Calculated properties

## Sr2InPbP (P21/m, #11)
r2SCAN+rVV10 results
V/N: 32.6 Å^3/atom

## Tl2SeBr6 (P21/c)
r2SCAN+rVV10 results
V/N: 30.4 Å^3/atom

## Y6ScIn5 (Immm, #71)
r2SCAN meta-GGA results
V/N: 26.9 Å^3/atom

## Rb2KHg2F7 (I4/mmm, #139)
r2SCAN meta-GGA results
V/N: 19.5 Å^3/atom

## La3Mg7Ir4 (C2/m, #12)
r2SCAN meta-GGA results
V/N: 21.6 Å^3/atom

## C5H9N9 (P21/m)
r2SCAN+rVV10 results
V/N: 8.6 Å^3/atom
lab value: volume 9.32 Å³/atom (200 K, diffraction)

## W2Mn3Si (R-3m)
r2SCAN meta-GGA results
V/N: 12.7 Å^3/atom

## EuPdIn4 (Cmcm)
r2SCAN meta-GGA results
V/N: 23.9 Å^3/atom